Simulation summary

1. AuInSn intermetallic in P42/mmc, No. 131: HSE calculated band gap 0.0 eV
2. C4H12CuN10O8 in P21/c: r2SCAN+rVV10 effective valence band density of states (300 K) 6.8e+20 cm^-3, spacing between the uppermost valence band and the next one of like spin 0.00 eV, splitting between the highest spin-up and highest spin-down valence states 0.74 eV
3. delta2-molybdenum mononitride: r²SCAN Mo 4d contribution to N(EF) in states per eV per Mo atom 0.70, N 2p contribution to N(EF) in states per eV per N atom 0.16
4. CaCuHg2F8 (calcium copper mercury fluoride) in P-1, No. 2: r2SCAN shifted to the HSE06 gap E_onset (direct absorption, α = 1/μm) 4.51 eV, calculated onset–gap separation (E_onset − E_gap) 0.48 eV, E_onset (direct absorption, α = 10/μm) 6.23 eV, α_direct at λ = 589 nm 0.00 per μm, limiting efficiency of a 0.5-micrometre-thick solar cell based on the direct absorption spectrum 0.0 %
5. N8Si5Sr2 in Pmn21, No. 31: GW (G₀W₀@r2SCAN) calculated direct gap Eg^dir 5.10 eV, quasiparticle renormalization factor Z at the VBM 0.79, spectral weight of the quasiparticle peak at the CBM 0.84, calculated Eg^SOC 5.06 eV, calculated lowest direct bandgap including spin-orbit interaction 5.10 eV [lab value: optical gap = 4.4 eV (approximate, reflection spectrum), band gap = 4.68 eV (orthorhombic, powder, diffuse reflection spectroscopy)]
6. YPd4Ga2Al in R-3m: r²SCAN plasma frequency 5.78 eV, Fermi velocity vF (rms) 7.50 ×10⁵ m/s, resistivity–mean free path product (ρλ) 11.7 ×10⁻¹⁶ Ω m², ħω_p,min 4.80 eV, ħω_p (max) 6.22 eV, product of resistivity and electron mean free path along the most favourable axis 9.99 ×10⁻¹⁶ Ω m²
7. CoCr2SSe3 in Cm, No. 8: r2SCAN shifted to the HSE06 gap index of refraction for b-polarized light (589 nm) 3.66, refractive index (589 nm, 53° from c) 3.91, refractive index for 589 nm light polarised at an angle of 24° to the a-axis 4.29
8. C4H8BNaO4 in C2/c, No. 15: r2SCAN+rVV10 slope of Eg versus pressure 153 meV/GPa, calculated dE_g/d ln V -1.79 eV, calculated volume deformation potential of the minimum direct band gap -1.79 eV, bulk modulus 11.7 GPa
9. CaMg14TiO16 (calcium magnesium titanium oxide) in P4/mmm, No. 123: r2SCAN+U E_form -3.0 eV per atom
10. H4K2O6Te in C2/c, No. 15: r2SCAN+rVV10 theoretical density 3.09 g/cc
11. NiPdAg in P4/nmm: r²SCAN elastic stiffness C11 209 GPa, elastic stiffness C12 103 GPa, elastic stiffness C13 140 GPa, elastic stiffness C33 176 GPa, elastic stiffness C44 72.0 GPa, elastic stiffness C66 52.5 GPa
12. CaIrSn2 intermetallic in Cmcm, No. 63: r²SCAN plasma frequency 4.02 eV, Fermi velocity vF (rms) 6.34 ×10⁵ m/s, resistivity–mean free path product (ρλ) 20.5 ×10⁻¹⁶ Ω m², ħω_p,min 3.29 eV, ħω_p (max) 4.68 eV, product of resistivity and electron mean free path along the most favourable axis 15.5 ×10⁻¹⁶ Ω m²
13. Sr2LaMoO6 (strontium lanthanum molybdenum oxide) in P21/c, No. 14: r2SCAN+U Bader partial charge averaged over Sr sites 1.62 e, Bader partial charge averaged over La sites 2.09 e, Bader partial charge averaged over Mo sites 2.67 e, Bader partial charge averaged over O sites -1.33 e
14. TaNb14Zn intermetallic in P4/mmm, No. 123: r²SCAN interband part of Im ε(ω) at a photon energy of 3 eV 18, interband part of Im ε(ω) at a photon energy of 5 eV 18
15. Na3Cr3TaS8 (sodium chromium tantalum sulfide) in C2/m, No. 12: r²SCAN saturation magnetization 0.041 T, spin polarization at EF 99 %
16. Y2Zn15Ga2 intermetallic in R-3m, No. 166: r²SCAN ρλ figure of merit along the worst transport axis 21.6 ×10⁻¹⁶ Ω m²
17. Ba2Ga2Al intermetallic in C2/m, No. 12: r²SCAN closest Ga–Ga contact distance 2.53 angstrom, nearest-neighbour Ga–Al distance 2.63 angstrom, nearest-neighbour Ba–Ga distance 3.33 angstrom
18. Y3Pd8In intermetallic in R3m, No. 160: r²SCAN principal component of the electric field gradient at the indium site -0.92 ×10²¹ V/m², (Vxx − Vyy)/Vzz at the In site 0.00, abs(CQ) for In 17.1 MHz, highest In NQR frequency 2.85 MHz
19. C13H10N2O4 in Pc, No. 7: r2SCAN+rVV10 V/N 9 Å^3/atom
20. Hf2Ir5GaB2 in P4/mbm: r²SCAN abs(CQ) for Ga 5.16 MHz, highest Ga NQR frequency 2.58 MHz, principal component of the electric field gradient at the boron site -0.39 ×10²¹ V/m², (Vxx − Vyy)/Vzz at the B site 0.20, abs(CQ) for B 0.386 MHz, highest B NQR frequency 0.194 MHz
21. Ag5BiSe4 in Immm: r²SCAN n(Ag 4d) per atom summed over filled states 9.9, mean energy of the filled silver 4d states measured from the valence band edge -3.96 eV, n(Bi 6s) per atom summed over filled states 2.0, mean energy of the filled bismuth 6s states measured from the valence band edge -11.06 eV, n(Bi 6p) per atom summed over filled states 2.3, n(Se 4p) per atom summed over filled states 4.8
22. NiSc2NpO8 in C2/m: r2SCAN+U effective valence band density of states (300 K) 1.6e+20 cm^-3, spacing between the uppermost valence band and the next one of like spin 0.31 eV, splitting between the highest spin-up and highest spin-down valence states 0.02 eV
23. CrRh3Ir2 in P21/m, 193Ir Mössbauer spectrum: r²SCAN average Mössbauer isomer shift (IS) referenced to iridium metal 0.81 mm/s
24. TiTaB3 (titanium tantalum boride) in Cmcm, No. 63: r²SCAN V/N 10 Å^3/atom
25. Mg2NiIr in Fm-3m: r²SCAN E_form -0.3 eV per atom
26. C8H14CuO12 in P21, No. 4: HSE calculated band gap 4.6 eV
27. ZrTi6Sn4 intermetallic in R-3m, No. 166: r²SCAN absolute local spin moment on Ti including SOC 0.70 Bohr magnetons
28. AgLaSSe2Sr in Cmcm, No. 63: r2SCAN+rVV10 elastic stiffness C11 103 GPa, elastic stiffness C12 35.0 GPa, elastic stiffness C13 30.0 GPa, elastic stiffness C22 76.2 GPa, elastic stiffness C23 34.4 GPa, elastic stiffness C33 87.9 GPa
29. ScRh3Si7 (scandium rhodium silicide) in R-3c, No. 167: r²SCAN interband part of Im ε(ω) at a photon energy of 3 eV 22, interband part of Im ε(ω) at a photon energy of 5 eV 15
30. Hf2ZrNi4P4 (hafnium zirconium nickel phosphide) in Pm, No. 6: r²SCAN Bader partial charge averaged over Hf sites 1.70 e, Bader partial charge averaged over Zr sites 1.68 e, Bader partial charge averaged over Ni sites -0.13 e, Bader partial charge averaged over P sites -1.14 e
31. Cl2CsCuF in I4/mmm, No. 139: r2SCAN+U+rVV10 Bader partial charge averaged over Cs sites 0.88 e, Bader partial charge averaged over Cu sites 1.13 e, Bader partial charge averaged over Cl sites -0.63 e, Bader partial charge averaged over F sites -0.75 e
32. ordered CuIn0.5Al0.5Te2 in I-4, No. 82: r2SCAN+rVV10 shifted to the HSE06 gap calculated onset–gap separation (E_onset − E_gap) 0.03 eV, E_onset (direct absorption, α = 10/μm) 2.27 eV, α_direct at λ = 589 nm 5.7 per μm, limiting efficiency of a 0.5-micrometre-thick solar cell based on the direct absorption spectrum 29.5 %